{"compound": "rhombohedral Mg3Zr2 intermetallic", "space_group": "R-3m, No. 166", "system": "ε_biax = +3% in the (0001) plane", "method": "OFR2", "V/N [Å³ per atom]": 23.8}
{"compound": "rhombohedral LaAuSTe", "space_group": "R-3m, No. 166", "method": "rVV10", "V/N [Å³ per atom]": 29.4}
{"compound": "trigonal AuSnAs (gold tin arsenide)", "space_group": "P3m1, No. 156", "method": "TM", "V/N [Å³ per atom]": 21.1}
{"compound": "trigonal TiGeS2Se2", "space_group": "P-3m1, No. 164", "method": "DFT-LDA", "V/N [Å³ per atom]": 19.4}
{"compound": "monoclinic Zr2GaN (zirconium gallium nitride)", "space_group": "Cm, No. 8", "method": "PET-OMAD-S (machine-learned potential)", "V/N [Å³ per atom]": 15.8}
{"compound": "orthorhombic CaLaCoNi intermetallic", "space_group": "Amm2, No. 38", "method": "r2SCAN meta-GGA", "V/N [Å³ per atom]": 22.2}
{"compound": "Mg2La2Ag2Si3Ge", "space_group": "C2", "method": "SevenNet-0 (machine-learned potential)", "V/N [Å³ per atom]": 20.7}
{"compound": "orthorhombic Ti2V2CN", "space_group": "Imm2, No. 44", "method": "DFT-LDA", "V/N [Å³ per atom]": 11.5}
{"compound": "tetragonal MgScTi intermetallic", "space_group": "P4/nmm, No. 129", "method": "r²SCAN+rVV10", "V/N [Å³ per atom]": 21.0}
{"compound": "C15 NbCo2", "space_group": "Fd-3m", "system": "+3% uniaxial strain along [111]", "method": "HSE12s", "V/N [Å³ per atom]": 12.5, "experiment": "unstrained NbCo2 (Fd-3m): volume = 12.95 Å³/atom (diffraction)"}
{"compound": "rhombohedral Zr2GeC", "space_group": "R3m, No. 160", "method": "HISS", "V/N [Å³ per atom]": 16.3}
{"compound": "hexagonal HfCu2 intermetallic", "space_group": "P6/mmm, No. 191", "system": "ε_biax = +0.75% in the (0001) plane", "method": "DFT (PBEsol)", "V/N [Å³ per atom]": 14.6}
{"compound": "monoclinic Nb4VCrC2N4", "space_group": "Cm, No. 8", "system": "ε_biax = +1.5% in the (100) plane", "method": "PET-OMAD-S (machine-learned potential)", "V/N [Å³ per atom]": 10.3}
{"compound": "hexagonal LiVI3 (lithium vanadium iodide)", "space_group": "P6_3/mmc, No. 194", "method": "MACE-MPA-0 (machine-learned potential)", "remark": "not the ground state", "V/N [Å³ per atom]": 38.5}
{"compound": "rhombohedral VRuCoSi3 (vanadium ruthenium cobalt silicide)", "space_group": "R3m, No. 160", "system": "at 6 GPa", "method": "DFT-LDA", "V/N [Å³ per atom]": 13.3}
{"compound": "Ca3Ga2As4", "space_group": "C2/c", "method": "DFT-LDA", "V/N [Å³ per atom]": 23.0}
{"compound": "tetragonal Ga8NP7", "space_group": "P-4m2, No. 115", "method": "r2SCAN meta-GGA", "V/N [Å³ per atom]": 18.9}
{"compound": "orthorhombic HfNi5 intermetallic", "space_group": "Cmmm, No. 65", "system": "ε_biax = -3% in the (100) plane", "method": "PET-OMAD-S (machine-learned potential)", "V/N [Å³ per atom]": 11.4}
{"compound": "rhombohedral Fr4ZnAs2 (francium zinc arsenide)", "space_group": "R-3m, No. 166", "method": "r2SCAN meta-GGA", "V/N [Å³ per atom]": 48.1}
{"compound": "cubic ZrPd3 intermetallic", "space_group": "Pm-3m, No. 221", "method": "EAM (force field)", "V/N [Å³ per atom]": 17.1, "experiment": "ZrPd3 (P63/mmc): volume = 15.74 Å³/atom (diffraction)"}
{"compound": "gahnite (zinc aluminate)", "system": "ε_biax = -3% in the (110) plane", "method": "r²SCAN+D3(BJ)-ATM", "V/N [Å³ per atom]": 9.0, "experiment": "unstrained ZnAl2O4 (Fd-3m): volume = 9.46 Å³/atom (diffraction)"}
{"compound": "tetragonal Ga3BP4", "space_group": "P-4m2, No. 115", "method": "optB88-vdW", "V/N [Å³ per atom]": 18.5}
{"compound": "rhombohedral KZnSH", "space_group": "R-3m, No. 166", "method": "PET-MAD-S 1.6 (machine-learned potential)", "V/N [Å³ per atom]": 19.5}
{"compound": "hexagonal Zr2CuZn6 intermetallic", "space_group": "P6/mmm, No. 191", "method": "DFT (PBEsol)", "V/N [Å³ per atom]": 15.4}